vanadium niobium oxide VNbO4 in Cmmm, #65, ferromagnetic (010) sheets with alternating magnetization / PBE+U / density of states within about 0.4 eV of the Fermi level 0.565 states/eV per atom / largest spin moment on one atom 1.714 μB
indium copper oxide InCuO in P-42m, #111 / PBE / volume 17.9 Å³/atom
elpasolite Cs2AgSbCl6 / PBE / mean electron mass 0.35 m_e
2H-SiC, biaxial ε∥ = +0.8%, (10-10) plane / revTPSS / mean electron mass 0.35 m_e; vs lab value: unstrained SiC (phase not stated): electron mass 0.6 m_e (mean value)
θ-TaN in P-6m2 / PBE / lowest optical phonon at the zone centre (negative if imaginary) 509.8 cm⁻¹
ordered Mg0.6Cd0.4O in I4/mmm, #139, biaxial ε∥ = +2.4%, (100) plane / PBEsol / lattice constant c 22.77 Å / density 5.446 g/cm³ / mean distance to the nearest neighbour 2.181 Å / shortest distance from Mg to its first shell of neighbours 2.076 Å / longest distance from Mg to its first shell of neighbours 2.332 Å / strain normal to the (100) plane -1.662 %
ordered W0.5Mo0.5N in P6_3/mmc, #194, +1.6% (0001) biaxial strain, out-of-plane dimension fixed / PBEsol / density of states within about 0.2 eV of the Fermi level 0.365 states/eV per atom / energy relative to the unstrained cell 13.57 meV/atom / mean in-plane stress, positive in tension 13.33 GPa
cadmium zinc platinum fluoride CdZnPt2F12 in P-1, #2, biaxial ε∥ = -3%, (001) plane / SevenNet-0+D3(BJ) (machine-learned potential) / energy relative to the unstrained cell 3.408 meV/atom / mean in-plane stress, positive in tension -1.346 GPa
NaTl-type NaIn / PBE+D3(BJ) / lowest optical phonon at the zone centre (negative if imaginary) 107.0 cm⁻¹
Na3AlCSe in Ima2 / HSE06@PBE / calculated band gap 1.22 eV
lanthanum yttrium scandium oxide La2YScO6 in P3m1, #156 / PBE / energy of formation -3.38 eV/atom
cotunnite (PbCl2) in Pnma, #62, biaxial ε∥ = +1.5%, (010) plane / r2SCAN / volume 27.0 Å³/atom; vs lab value: unstrained PbCl2 (Pnma): volume 25.91 Å³/atom (diffraction)
V2SbAsS6 in Cm, on the lattice of V2PAsS6 / WC / net moment 0.40 μB/atom
NbSnS3Se in P3m1, #156 / PW91 / density of states within about 0.2 eV of the Fermi level 0.540 states/eV per atom
niobium titanium vanadium oxide Nb2TiVO8 in Pmmm, #47, +3% (001) biaxial strain, out-of-plane dimension fixed / PBEsol / mean distance to the nearest neighbour 2.019 Å / shortest distance from Ti to its first shell of neighbours 2.036 Å / longest distance from Ti to its first shell of neighbours 2.044 Å
intermetallic Tb4CrGa6Sn6 in Im-3m, #229 / PBE / volume 22.2 Å³/atom
rock-salt BaSe in Fm-3m, #225 / PBE / shear modulus (Hill average) 21.28 GPa / Young's modulus (Hill average) 53.34 GPa / elastic constant C11 80.25 GPa / elastic constant C12 14.00 GPa / elastic constant C44 15.70 GPa
ordered W0.5Mo0.5O3 in Pmma, #51 / PBE (remark: doubtful: the gap is so narrow that the bands may be inverted) / mean electron mass 0.23 m_e
magnesium aluminum titanium oxide MgAl2TiO6 in P4/mmm, #123 / PBEsol / volume 9.3 Å³/atom
cadmium zinc selenide Cd2ZnSe3 in I-4m2, #119, +3% (001) biaxial strain, out-of-plane dimension fixed / HSE06@PBE / calculated band gap 1.37 eV; vs lab value: unstrained Cd2ZnSe3 (alloy, P63mc): band gap 1.99 eV (295 K, photoluminescence)
Cs2HgSe in Pm-3m / PBE / mean electron mass 0.44 m_e
yttrium scandium nitride YScN2 in P4/mmm, #123, +3.6% shear deformation between [001] and [110] / PBE / lowest optical phonon at the zone centre (negative if imaginary) -161.6 cm⁻¹
tin scandium telluride SnSc2Te4, atomically thin sheet / PET-OMat-S (machine-learned potential) / lowest optical phonon at the zone centre (negative if imaginary) 33.52 cm⁻¹
Se in Pm-3m, #221 / r2SCAN+D3(BJ) (remark: doubtful: it includes the strain energy of another functional's geometry) / energy relative to the P3121 structure 188.4 meV/atom